{"compound": "rock-salt RbBr", "space_group": "Fm-3m", "system": "+1.5% biaxial strain in the (110) plane", "experiment": "RbBr (Fm-3m): highest zone-centre phonon = 88 cm⁻¹ (film, far-infrared transmission)", "method": "PBE", "remark": "without LO-TO splitting", "highest zone-center phonon [cm⁻¹]": 77}
{"compound": "ordered AgTa₀.₅Nb₀.₅O₃", "space_group": "R3", "method": "SevenNet-l3i5 (machine-learned potential)", "remark": "without LO-TO splitting", "highest zone-center phonon [cm⁻¹]": 871}
{"compound": "rock-salt InSb", "space_group": "Fm-3m", "system": "-0.5% uniaxial strain along [111]", "experiment": "unstrained InSb (zincblende, F-43m): highest zone-centre phonon = 179.6 cm⁻¹ (300 K, polarized micro-Raman)", "method": "PBEsol", "remark": "without LO-TO splitting", "highest zone-center phonon [cm⁻¹]": 110}
{"compound": "GaLuO₃", "space_group": "Imm2", "method": "PBE", "remark": "without LO-TO splitting", "highest zone-center phonon [cm⁻¹]": 730}
{"compound": "K₂CrO₄", "space_group": "Cmcm", "system": "cell parameters taken from Ag₂CrO₄", "method": "MACE-MPA-0 (machine-learned potential)", "remark": "without LO-TO splitting", "highest zone-center phonon [cm⁻¹]": 1052}
{"compound": "B2 IrAl", "system": "uniaxially strained by -3% along [111]", "method": "MACE-MPA-0 (machine-learned potential)", "remark": "without LO-TO splitting", "highest zone-center phonon [cm⁻¹]": 317}
{"compound": "α-quartz BeF₂", "space_group": "P3₁21", "system": "(0001) plane strained biaxially by +0.75%", "method": "MACE-MPA-0+D3(BJ) (machine-learned potential)", "remark": "without LO-TO splitting", "highest zone-center phonon [cm⁻¹]": 822}
{"compound": "AuSn₂Sb₂", "space_group": "C222", "method": "PET-OMat-S (machine-learned potential)", "remark": "without LO-TO splitting", "highest zone-center phonon [cm⁻¹]": 114}
{"compound": "Au3Cu3Sn2", "space_group": "Amm2", "method": "PET-OMat-S (machine-learned potential)", "remark": "without LO-TO splitting", "highest zone-center phonon [cm⁻¹]": 172}
{"compound": "Ru₂Ni", "space_group": "P3̄m1", "method": "MACE-MPA-0 (machine-learned potential)", "remark": "without LO-TO splitting", "highest zone-center phonon [cm⁻¹]": 207}
{"compound": "ZrNi₂", "space_group": "Fd3̄m", "method": "PET-MAD-S 1.6 (machine-learned potential)", "remark": "without LO-TO splitting", "highest zone-center phonon [cm⁻¹]": 311}
{"compound": "KCd₄P₃", "space_group": "R3̄m", "system": "(0001) biaxial strain, ε∥ = +3%, ε⊥ = 0", "method": "PBEsol", "remark": "without LO-TO splitting", "highest zone-center phonon [cm⁻¹]": 267}
{"compound": "B₃N₂P", "space_group": "Imm2", "method": "GFN1-xTB (tight binding)", "remark": "without LO-TO splitting", "highest zone-center phonon [cm⁻¹]": 982}
{"compound": "ordered Zn₀.₅Cd₀.₅Se₀.₇₅Te₀.₂₅", "space_group": "P3m1", "method": "PBEsol", "remark": "without LO-TO splitting", "highest zone-center phonon [cm⁻¹]": 224}
{"compound": "Ta₂Br", "space_group": "C2/m", "method": "SevenNet-l3i5 (machine-learned potential)", "remark": "without LO-TO splitting", "highest zone-center phonon [cm⁻¹]": 160}
{"compound": "CaCl₂", "space_group": "Fm3̄m", "system": "(001) plane strained biaxially by +2%", "method": "PBEsol", "remark": "without LO-TO splitting", "highest zone-center phonon [cm⁻¹]": 199}